Calculated properties

crystal; symmetry; case; method; remark; result; expt.
PdAu6Ga; I4/mmm; -; PET-OMat-S (machine-learned potential); -; "Hill shear modulus 14.09 GPa; aggregate Young's modulus Y (VRH) 40.81 GPa; single-crystal elastic constant C11 146.2 GPa; single-crystal elastic constant C12 137.4 GPa; single-crystal elastic constant C13 118.9 GPa; single-crystal elastic constant C33 139.1 GPa"; -
RbH2I; Pmmn; -; rev-vdW-DF2; doubtful; hole effective mass mh* harmonically averaged over directions 1.611 m0; -
Al4NiCo5Ti2; I4/mmm; -; BLYP; -; average DOS within approximately ±0.4 eV of the Fermi level 0.675 states/eV per atom; -
ordered In0.5Al0.5P0.25Sb0.75; P-4m2; -; DFT-LDA; doubtful: the gap is so narrow that the bands may be inverted; hole effective mass mh* harmonically averaged over directions 0.068 m0; -
Pt6IrMn; I4/mmm; +2.4% (001) biaxial strain; MS0; -; net spin moment 0.00 μ_B/atom; -
C2H12F6N2Si; C2/c; -; r2SCAN+D3(BJ); doubtful: two programs disagree under rVV10; unit-cell edge length c 9.169 Å; -
Hg4PbS5; P3m1; -; HSE; -; computed band-gap energy 0.53 eV; -
Cr3Cu2SbSe8; R-3m; parallel spin alignment; OFR2; -; largest atomic spin magnetic moment 2.901 μ_B; -
CO2; P42/mnm; -; optPBE-vdW; -; "single-crystal elastic constant C33 14.36 GPa; single-crystal elastic constant C44 7.92 GPa; Poisson's ratio νH in the Hill approximation 0.340"; CO2 (Pa-3): Poisson's ratio 0.26 (80 K)
ordered Sn0.25Ge0.75S0.5Te0.25Se0.25; Cm; at p = 0.5 GPa; HSE; -; computed smallest valence-to-conduction band gap at the same k-point 0.317 eV; -
Sc3Se2S2; C2/m; -2% uniaxial strain along [010]; PET-OMat-S (machine-learned potential); -; "elastic strain energy 2.632 meV atom⁻¹; stress along the uniaxial loading direction (positive for tension) -1.849 GPa"; -
SrYFe2O5; P4/mmm; -; GGA-PBEsol; -; net spin moment 0.72 μ_B/atom; -
MnCa2I6; P-31m; at p = 2 GPa; rev-vdW-DF2+SOC; -; "largest atomic spin magnetic moment 4.313 μ_B; maximum absolute local orbital moment 0.028 μ_B"; -
AgCu5; R32; -; r2SCAN+rVV10; -; volume 12.3 A^3/atom; -
SrPdIrAl5; Imm2; -; HLE17; -; average DOS within approximately ±0.2 eV of the Fermi level 0.401 states/eV per atom; -
VAg3Sc3Se8; R-3m; -; PET-OMat-S (machine-learned potential); without LO-TO splitting; highest-frequency Γ mode without LO–TO splitting 258 cm-1; -
dhcp Al; P63/mmc; +0.75% (0001) biaxial strain; EAM (force field); -; lowest ω_opt(Γ) (< 0 if imaginary) 83.10 cm-1; -
HoNaRbKF6; P42/mmc; -; r²SCAN; -; net spin moment 0.40 μ_B/atom; -
La2Rh2SiGeN2; Imma; at 5 GPa; r²SCAN; -; "lattice parameter a 5.595 Å; unit-cell edge length b 5.607 Å; unit-cell edge length c 16.68 Å; crystallographic density Dx 7.774 g/cc; mean nearest-neighbor separation 2.087 Å; shortest center-to-vertex distance in the Si coordination polyhedron 1.756 Å"; -
HgPb4Se5; I4/mmm; -; GGA-PBEsol; -; average DOS within approximately ±0.2 eV of the Fermi level 0.089 states/eV per atom; -
Cd6SSe4Te; P3m1; -; PET-OMat-S (machine-learned potential); -; lowest ω_opt(Γ) (< 0 if imaginary) -34.77 cm-1; -
MoTiPtS6; P3m1; at the lattice parameters of PtSnMoS6; r2SCAN+rVV10; -; average DOS within approximately ±0.2 eV of the Fermi level 0.227 states/eV per atom; -
CdBe4Te5; P3m1; -; r²SCAN; -; ΔEf -0.42 eV per atom; -
Ag3Pd3CaSr2Ba3; C2; +2% (100) biaxial strain; r²SCAN; -; "lattice parameter a 10.32 Å; unit-cell edge length b 11.99 Å; unit-cell edge length c 6.584 Å; crystallographic density Dx 5.606 g/cc; mean nearest-neighbor separation 3.061 Å; shortest center-to-vertex distance in the Ca coordination polyhedron 3.157 Å"; -